DFT results

crystal  space group  system  theory  remark  result  experiment
BaSrHfTiO6  Pmm2  -  SevenNet-0 (machine-learned potential)  -  shear modulus (Hill average) 81.43 GPa; Young's modulus (Hill average) 203.5 GPa; highest zone-centre vibration of the computed cell 757.2 cm⁻¹; Poisson's ratio (Hill average) 0.250; longitudinal speed of sound in a polycrystal 6.080 km/s; transverse speed of sound in a polycrystal 3.512 km/s  -
orthorhombic Si$_6$C$_5$Ge  Pmm2, #25  neutral carbon-site vacancy (site 3 of 3), 48-site supercell  r2SCAN meta-GGA  -  density of states within about 0.4 eV of the Fermi level 0.061 states/eV per atom  -
monoclinic FePtGeSi(100) surface  P2$_1$, #4  d$_{slab}$ = 14.2 Å  DFT (PBEsol)  doubtful: it includes the strain energy of another functional's geometry  surface energy 1.33 J/m²  -
monoclinic YGaAlN$_3$  Cc, #9  -  RPBE  -  computed band gap 2.56 eV  -
orthorhombic IrCu$_5$Al$_6$  Pmmm, #47  substitutional lithium impurity at the copper site (next to 8 Al, 5 Cu and 1 Ir), 1 in every 10 substituted  DFT (PBEsol)  -  substitution energy 0.05 eV  -
rhombohedral ScSbSeTe$_2$  R3m, #160  two-dimensional crystal, 1 layer thick  PBE+D3(BJ)  -  formation energy -0.67 eV per atom  -
trigonal In$_2$CS  P3m1, #156  substitutional silicon impurity at the indium site (4-fold site), at a (0001) biaxial strain of +1% (ordered structure's axes), site fraction 1/18  DFT (PBEsol)  -  substitution energy 0.60 eV  -
Cd5Hg2SeTe6  Imm2  Bi substituting for Te (site 1 of 3), 1 in 12  DFT-LDA  -  computed gap between filled and empty levels 0.000 eV  -
rhombohedral MgPb$_3$Se$_4$  R-3m, #166  -  DFT (PBE)  -  computed widest gap near the Fermi level 0.407 eV; computed gap between filled and empty levels 0.407 eV  -
α-MoSi2  I4/mmm  (001) surface, 15.6 Å film  DFT (PBE)  doubtful: it includes the strain energy of another functional's geometry  surface energy 2.34 J/m²  -
α-RbC$_2$N$_3$(100) surface  -  d$_{slab}$ = 8.6 Å  PET-MAD-S 1.6 (machine-learned potential)  -  surface energy 0.21 J/m²  -
delafossite AgAlO2  R-3m  -  PET-MAD-S 1.6 (machine-learned potential)  -  volume 11.0 Å³ per atom  AgAlO2 (P63/mmc): volume = 11.09 Å³/atom (diffraction)
trigonal MgZn$_7$O$_8$  P3m1, #156  substitutional nitrogen impurity at the oxygen site (site 8 of 8), N doping level: 4.17%  DFT (PBEsol)  -  lattice constant a 3.244 Å; lattice constant c 20.84 Å; mean distance from the doped site to its 4 nearest neighbours 1.958 Å; change in volume per atom 0.079 %  -
cubic Mn(110) surface  Fm-3m, #225  d$_{slab}$ = 5.0 Å  WC  doubtful  computed band gap 0.00 eV  bulk Mn (phase not stated): band gap = 0 eV (a metal, no gap)
TaGe$_2$  -  thin film exposing the (0001) face, about 9 Å thick, with aluminum in place of the outermost germanium  DFT (PBE)  -  computed band gap 0.00 eV  -
rhombohedral CoNiSi$_4$(11-20) surface  R-3m, #166  d$_{slab}$ = 7.6 Å  PET-OMat-S (machine-learned potential)  -  surface energy 1.46 J/m²  -